First-principles data

1. Mg2Al2S2Se3 (P-3m1), -4.5% uniaxial strain along [1-100], other dimensions held: LDA calculated bandgap 1.0 eV
2. Cs₂PtCl₂Br₂ (Pmm2), -1% (001) biaxial strain: vdW-DF3-opt2 V/N 37 Å³/atom
3. RbLiZnS₂ (C2/c), +3% (100) biaxial strain: r2SCAN+D4 calculated bandgap 3.1 eV
4. YPt₂Ge₂ (I4/mmm): PET-OMAD-S (machine-learned potential) frequency of the lowest Γ-point optical mode (negative values denote imaginary frequencies) -29.73 cm^-1
5. BaRh₂GeAs (I4mm), -1.5% (001) biaxial strain: HSE06 calculated bandgap 0.0 eV
6. InAlPAs (Pmm2), -1.5% uniaxial strain along [001]: GW (G0W0 from HSE06) calculated bandgap 1.9 eV
7. Li₄PbSb₂ (R-3m): PBEsol elastic Debye temperature θD 243.6 K
8. HfCu (P4/nmm), fixed HfPd cell: MACE-MPA-0 (machine-learned potential) (remark: without LO-TO splitting) top zone-centre optical mode 140 cm^-1
9. ordered Hf₀.₅Ti₀.₂₅Zr₀.₂₅N (P2/m): PBEsol ΔEf -1.9 eV per atom
10. SnTe (R-3m): optB88-vdW V/N 36 Å³/atom; vs lab value: SnTe (Fm-3m): volume = 31.11 Å³/atom (diffraction)
11. RuO₄ (C2/c): HSE06+D3 calculated min. direct gap 3.927 eV
12. Sc3Ru2Si (P4/mmm): HSE06 ΔEf -0.8 eV per atom
13. Pt₂CuGa (P4/mmm): AM05 ΔEf -0.5 eV per atom
14. Ba2Al4Si3Ge (P-4m2): r2SCAN calculated bandgap 0.0 eV
15. Ag2CdSiSe4 (I-42m), -0.5% uniaxial strain along [001]: HSE06 cell parameter a 5.853 Å, lattice parameter c 12.10 Å, density ρ 5.385 g cm⁻³, mean NN distance 2.431 Å, shortest bond length from Se to its first coordination sphere 2.290 Å, longest center-to-vertex distance in the Se coordination polyhedron 2.693 Å
16. Sr2PbO4 (I4/mmm), on the lattice of Sr2GeO4: RS-DDH calculated min. direct gap 5.557 eV; vs lab value: unstrained Sr2PbO4 (orthorhombic Pbam): band gap = 1.75 eV (powder, 300 K, UV-Vis diffuse reflectance)
17. Ca2Rh3Pt2B4 (Fmmm): HSE06 mean density of states in a window of roughly ±0.4 eV centred on EF 0.228 states/eV per atom
18. ordered LaAs₀.₅Sb₀.₅ (P4/mmm): LDA frequency of the lowest Γ-point optical mode (negative values denote imaginary frequencies) 69.08 cm^-1
19. LuPd₂Ge₂ (I4/mmm): MS2 (remark: doubtful: it includes the strain energy of another functional's geometry) ΔEf -0.8 eV per atom
20. ZrV2Nb3 (Imm2): r2SCAN mean bond length at the Zr site for 8-fold coordination 2.910 Å
21. ordered InAs₀.₂Sb₀.₈ (Cm): SOGGA ΔEf 0.0 eV per atom
22. ordered Cs₁.₅Rb₀.₅LiP (Pm), uniaxial strain ∥ [100]: +1.5%: r2SCAN calculated bandgap 1.4 eV
23. chalcopyrite AgAlSe₂, uniaxial strain ∥ [001]: +2%: PET-OMat-S (machine-learned potential) (remark: without LO-TO splitting) top zone-centre optical mode 340 cm^-1
24. Ti₃MoC₄ (R-3m): PBEsol cell parameter a 3.034 Å, lattice parameter c 29.91 Å, density ρ 6.011 g cm⁻³, mean NN distance 2.147 Å
25. InAl₅Sb₆ (P3m1): PET-OMAD-S (machine-learned potential) (remark: without LO-TO splitting) top zone-centre optical mode 317 cm^-1
26. Ca₂HgF₆ (Immm): r2SCAN calculated bandgap 3.7 eV
27. Mg₂TaO₃ (C2/m): PET-OMat-S (machine-learned potential) highest zone-center phonon frequency of the computed cell 520.9 cm^-1
28. MgZnO2 (P4/nmm), -3% biaxial strain in the (001) plane: PBEsol+U calculated bandgap 2.5 eV; vs lab value: MgZnO2 (alloy, P63mc): band gap = 4.5 eV (film)
29. YAuS₂ (R-3m): r2SCAN ΔEf -1.5 eV per atom
30. ScCuSnS3 (Cmc21): PBEsol (remark: doubtful) static dielectric constant ε0 46
31. YZnGa (P6₃mc), at 4 gigapascals: r2SCAN V/N 19 Å³/atom
32. Cs2Ti2O5 (C2/m): r2SCAN+D3(BJ) ΔEf -2.9 eV per atom